C6H12Cl2HgN4O3 (P-1): calculated and measured properties

Volume: calculated: HSE06+D3 10.64 Å³/atom; SevenNet-0+D3(BJ) (machine-learned potential) 10.48 Å³/atom; r²SCAN+rVV10 10.28 Å³/atom; rVV10 10.52 Å³/atom | expt.: 10.76 Å³/atom (294 K, diffraction)